DFT results

HSE06@PBE gives ZrGeO$_{4}$ (zirconium germanate) [Pmn2$_{1}$, No. 31] a calculated band gap of 3.49 eV. SevenNet-0+D3(BJ) (machine-learned potential) predicts that In1 N2 Sc1 [R$\bar{3}$m, No. 166] has a lowest optical phonon at the zone centre (negative if imaginary) of 150.0 cm⁻¹. r²SCAN gives In4As3Sb [Cm] a mean distance from the In site to its 4 nearest neighbours of 2.696 Å. MACE-MPA-0 (machine-learned potential) gives Zr5Mn5Si6 [P31m] (remark: without LO-TO splitting) a highest zone-center phonon of 337 cm⁻¹. PET-OMAD-S (machine-learned potential) predicts that As1 Sb3 [R$\bar{3}$m, No. 166] (+1.5% (0001) biaxial strain) has a lowest optical phonon at the zone centre (negative if imaginary) of 54.22 cm⁻¹. GGA-PBEsol predicts that Al1 La5 O9 [P3m1, No. 156] has a volume of 15.2 Å³ per atom. GGA-PBE predicts that zinc-blende InP [F-43m] has a volume of 26.3 Å³ per atom. Measurements on it find a volume of 25.41 Å³/atom (diffraction). PW91 predicts that As1 Cd1 [Pbca, No. 61] has a calculated band gap of 0.15 eV. rev-vdW-DF2 predicts that Ge2SbGaTe5 [P3m1] (-0.5% biaxial strain in the (0001) plane) has a strain normal to the (0001) plane of 0.547 %. LDA gives a nanosheet of Bi1 S3 Sb1 (in-plane ε$_{xx}$ = ε$_{yy}$ = +1.6%) (remark: doubtful) an electron affinity of 5.51 eV. MACE-MPA-0 (machine-learned potential) gives cubic barium stannate a shear modulus (Hill average) of 83.01 GPa, a Young's modulus (Hill average) of 206.1 GPa, an elastic constant C11 of 246.6 GPa, an elastic constant C12 of 76.01 GPa, an elastic constant C44 of 81.51 GPa and a Poisson's ratio (Hill average) of 0.241. When it is measured, the shear modulus is 99.9 GPa (ceramic, 298 K, 95% dense), the Young's modulus is 244 GPa (ceramic, 298 K, 95% dense) and the Poisson's ratio is 0.22 (cubic, ceramic). PET-OMAD-S (machine-learned potential) gives RbAuSe [Cmcm] (+1.5% shear strain between [001] and [010]) an energy relative to the unstrained cell of 0.269 meV/atom and a shear stress of 0.174 GPa. GGA-PBE predicts that C7 Si6 Sn1 [R3m, No. 160] (pressurized to 4 GPa) has a volume of 11.1 Å³ per atom. r²SCAN predicts that Hf3 O8 Zr1 [P$\bar{4}$2m, No. 111] has a volume of 11.0 Å³ per atom. GGA-PBEsol predicts that C1 Ge3 Ta4 [P$\bar{4}$3m, No. 215] (remark: without LO-TO splitting) has a highest zone-center phonon of 570 cm⁻¹. GGA-PBEsol gives C2 Si1 Ti1 [P3m1, No. 156] (remark: doubtful) a hole mass (harmonic mean over directions) of 1.879 m_e. PET-OMAD-S (machine-learned potential) gives Ta4NbC5 [I4/mmm] a volume of 11.0 Å³ per atom. PET-OMat-S (machine-learned potential) gives Nb1 W3 [Pm$\bar{3}$m, No. 221] a volume of 17.1 Å³ per atom. GGA-PBEsol gives wurtzite mercury telluride (at the lattice parameters of CdTe) (remark: doubtful) an elastic constant C44 of 10.64 GPa, a Poisson's ratio (Hill average) of 0.374, a longitudinal speed of sound in a polycrystal of 2.779 km/s, a transverse speed of sound in a polycrystal of 1.248 km/s and an elastic Debye temperature of 128.9 K. In the lab, unstrained HgTe (F-43m) shows a Poisson's ratio of 0.35 (290 K, Hill average from single-crystal stiffnesses) and a longitudinal speed of sound of 2.76 km/s (298 K). In the lab, unstrained HgTe (cubic, F-43m) shows a Debye temperature of 143 K. HSE06@PBE gives Ba2 I2 O1 [Cmmm, No. 65] (under uniaxial strain of +2% in the [010] direction) a calculated smallest direct gap of 3.564 eV. LDA gives HgO [P3221] (+1.5% biaxial strain in the (0001) plane) an energy relative to the unstrained cell of 1.281 meV/atom and a mean in-plane stress, positive in tension of 0.869 GPa. GGA-PBEsol predicts that Hg1 Pb2 Sn2 Te5 [P4mm, No. 99] (+1% (001) biaxial strain) has a volume of 31.0 Å³ per atom. GLLB-SC gives a nanosheet of As4 S3 Se3 a hole mass (harmonic mean over directions) of 0.530 m_e. RPBE gives SiC (silicon carbide) [P3m1, No. 156] (under uniaxial strain of +3% in the [0001] direction) an electron effective mass of 0.36 electron masses. In experiments on unstrained SiC (phase not stated), the electron mass is 0.6 m_e. PBE+rVV10L gives BiSe (bismuth monoselenide) [P6$_{3}$/mmc, No. 194] a formation energy of -0.17 eV per atom. As measured, BiSe (P-3m1) has a formation enthalpy of -46.1 kJ/mol (298.15 K). PBEsol+D3(BJ) gives B1 In3 P4 [P$\bar{4}$3m, No. 215] a bulk modulus of 85 GPa. LDA predicts that CoNiSi4 [P4/mmm] (at 6 GPa) (remark: without LO-TO splitting) has a highest zone-center phonon of 464 cm⁻¹. GGA-PBE gives O5 Sb1 Ta1 [I4mm, No. 107] (pressurized to 12 GPa) a volume of 17.2 Å³ per atom. GFN1-xTB (tight binding) predicts that cubic boron arsenide [F$\bar{4}$3m, No. 216] has a shear modulus (Hill average) of 128.7 GPa, a Young's modulus (Hill average) of 303.6 GPa, an elastic constant C11 of 289.4 GPa, an elastic constant C12 of 92.40 GPa and an elastic constant C44 of 153.9 GPa. Measurements on it find a shear modulus of 128 GPa (zinc blende, single crystal, from measured elastic constants), a Young's modulus of 388 GPa (cubic, single crystal), a C11 of 291 GPa (single crystal, 295 K, picosecond interferometry), a C12 of 79.5 GPa (zinc blende, single crystal, from C11 and literature bulk modulus) and a C44 of 173 GPa (single crystal, 295 K, picosecond interferometry). GLLB-SC predicts that α-Ga$_{4}$GeO$_{8}$ [C2/m, No. 12] (strained +6.75% in shear between [010] and [001]) has an electron effective mass of 0.31 electron masses. GGA-PBEsol predicts that S3 Se1 Sn2 [Imm2, No. 44] has a volume of 23.9 Å³ per atom. GGA-PBE predicts that As1 Cu1 K2 [Cmcm, No. 63] (pressurized to 3 GPa) has a lattice constant a of 9.755 Å, a lattice constant b of 7.446 Å, a lattice constant c of 5.674 Å, a density of 3.492 g/cm³, a mean distance to the nearest neighbour of 2.818 Å and a shortest distance from Cu to its first shell of neighbours of 2.335 Å.